Computed values

trigonal vanadium tungsten aluminum carbide (V3WAl2C2) in P3m1; r²SCAN; D(E) averaged from about 0.2 eV below to about 0.2 eV above EF 0.540 states/eV per atom
monoclinic Pb2CdO2Cl2 in C2/m; r2SCAN+rVV10; mean atomic volume 21.4 Å^3/atom
trigonal intermetallic Ni9CdIn2 in P-3m1; LDA; magnetic moment 0.21 Bohr magnetons per atom
CdZn4Se4Te in Imm2, at 1 GPa; MACE-MPA-0+D3(BJ) (machine-learned potential) (remark: without LO-TO splitting); highest phonon wavenumber at q = 0 (without LO–TO splitting) 236 1/cm
monoclinic CdZn5S4Te2 in Cm; PBEsol (remark: doubtful); relative permittivity εr (electronic contribution, averaged over directions) 7.202; static refractive index n(0) averaged over directions 2.684
1T-HfS2 in P-3m1, +3.6% uniaxial strain along [1-100]; rev-vdW-DF2 (remark: without LO-TO splitting); highest phonon wavenumber at q = 0 (without LO–TO splitting) 320 1/cm [experimental value: unstrained HfS2 (P-3m1): highest zone-centre phonon = 336 cm⁻¹ (single crystal, Raman scattering)]
tetragonal intermetallic La10CuAu in I4/mmm; PBEsol; E_f -0.13 eV per atom
tetragonal VSiSb in P4/nmm; mBEEF; mean atomic volume 15.9 Å^3/atom
CsKGaCl5 in Imm2; PET-OMat-S (machine-learned potential); E_f -1.75 eV per atom
SiH3Br in Cmc21, at 2 GPa; r2SCAN+D3(BJ); calculated Eg (direct) 5.180 eV
tetragonal cesium rubidium strontium phosphide (CsRbSr2P2) in P4mm; PET-MAD-S 1.6 (machine-learned potential); B0 20 GPa
tetragonal sodium lanthanum titanium oxide (NaLaTiO4) in P4/nmm; r2SCAN+D3(BJ); lowest q = 0 optical phonon frequency ν_opt (minus sign if imaginary) 69.60 1/cm; relative permittivity εr (electronic contribution, averaged over directions) 4.220; static refractive index n(0) averaged over directions 2.054; birefringence Δn (ne − no) -0.100
rhombohedral Al4C3, (11-20) biaxial strain, ε∥ = +1.5%, ε⊥ = 0; DD-r2SCANH; calculated Eg (direct) 3.079 eV
tetragonal barium strontium telluride (BaSrTe2) in P4/mmm, at a pressure of 3 GPa; PBEsol; calculated Eg (direct) 1.270 eV
rhombohedral nickel molybdenum oxide (NiMoO3) in R-3; PBEsol; magnetic moment 0.21 Bohr magnetons per atom
orthorhombic zirconium molybdenum silicide (ZrMoSi2) in Pmc2_1; PET-OMat-S (machine-learned potential); mean atomic volume 15.9 Å^3/atom
monoclinic Al3PAsSb in Cm; r²SCAN; B0 72 GPa
hexagonal potassium barium antimonide (KBaSb) in P6_3/mmc; LDA; VRH shear modulus G 15.94 GPa; VRH Young's modulus 40.17 GPa; elastic constant C11 58.76 GPa; elastic constant C12 32.08 GPa; elastic constant C13 11.97 GPa; elastic constant C33 36.80 GPa
tetragonal titanium selenide (Ti2Se) in P4/nmm, with the lattice vectors of Zr2Se; r²SCAN; D(E) averaged from about 0.2 eV below to about 0.2 eV above EF 0.521 states/eV per atom; ħω_p (directional average) 2.182 eV; ab-plane unscreened plasma frequency 2.659 eV; Drude plasma energy ħω_p along the c axis 0.378 eV; mean ρ0 × λ over crystal directions 33.11 10⁻¹⁶ Ω m²; resistivity–mean free path product in the basal plane 22.30 10⁻¹⁶ Ω m²
rhombohedral AlGeSb in R-3m; PBEsol (remark: metallic, and in good metals electrons carry most of the heat; the lattice part leaves out scattering by electrons, so may be too high); lowest q = 0 optical phonon frequency ν_opt (minus sign if imaginary) 39.73 1/cm; orientation-averaged phonon thermal conductivity at 300 K 17.54 W/m-K; in-plane (⊥ c) lattice thermal conductivity at 300 K 19.25 W/m-K; κL,c(300 K) 14.11 W/m-K; average κL at 300 K (isotopically pure) 18.16 W/m-K
tetragonal intermetallic VPt in P4/mmm, +1% axial strain in the [001] direction; r²SCAN; average Poisson strain -0.235 %
tetragonal intermetallic TiGaAl2 in I4/mmm; AM05; D(E) averaged from about 0.2 eV below to about 0.2 eV above EF 0.397 states/eV per atom; average electron speed at the Fermi level 5.166 10⁵ m/s
tetragonal intermetallic Ti2Ru3Al in P4/mmm, (001) biaxial strain, ε∥ = +3.6%, ε⊥ = 0; HSE06; lowest q = 0 optical phonon frequency ν_opt (minus sign if imaginary) 106.1 1/cm
beta-MoB in Cmcm, +1.2% biaxial strain in the (100) plane; PBEsol+DMFT; long-time d-shell moment in the paramagnet (maximum over sites) 0.109 Bohr magnetons; maximum short-time (τ = 0) d-shell moment 1.720 Bohr magnetons; effective mass enhancement 1.089
cubic CsCdCl3 in Pm-3m; HSE06+BSE; n at 589 nm including e–h interaction 1.975 [experimental value: CsCdCl3 (P63/mmc): refractive index = 1.75 (at 589 nm, along c, grain immersion in white light)]
trigonal intermetallic Sc3AgIr2 in P-3m1; PET-OMAD-S (machine-learned potential); VRH shear modulus G 45.42 GPa; VRH Young's modulus 122.7 GPa; ω_max(Γ) of the simulation cell 271.1 1/cm; energy of mixing ΔE_mix (reference states: ScIr and ScAg, both in space group Pm-3m) -10.40 meV atom⁻¹; Poisson's ratio (Voigt–Reuss–Hill average) 0.351; vL (polycrystal) 4.405 km/s
rhombohedral AlB4P5 in R3m; WC; D(E) averaged from about 0.2 eV below to about 0.2 eV above EF 0.091 states/eV per atom
trigonal intermetallic Ni2Ga2Al in P-3m1; r²SCAN (remark: without LO-TO splitting); highest phonon wavenumber at q = 0 (without LO–TO splitting) 361 1/cm
TaTi3Mo4 in Pmm2, on the lattice of TaW3Mo4; r²SCAN; D(E) averaged from about 0.2 eV below to about 0.2 eV above EF 1.123 states/eV per atom
tetragonal intermetallic CaScRh2 in P4/mmm; PBEsol; E_f -0.64 eV per atom
AgLa2Y in P4mm, on the lattice of MgLa2Y; LDA; D(E) averaged from about 0.2 eV below to about 0.2 eV above EF 1.369 states/eV per atom; average electron speed at the Fermi level 2.950 10⁵ m/s
trigonal intermetallic Mg2Pd3Sn in P-3m1; PBEsol+SOC; mean atomic volume 16.2 Å^3/atom